Simulation summary

[DFT (PBEsol)] zirconium antimonide ZrSb₂ (space group P4/nmm, no. 129): volume = 24 Å³ per atom; vs experiment: ZrSb2 (Pnnm): volume = 24.13 Å³/atom (diffraction)
[r2SCAN meta-GGA] ZnAlPS (space group R3m): electronic permittivity by r2SCAN = 6.34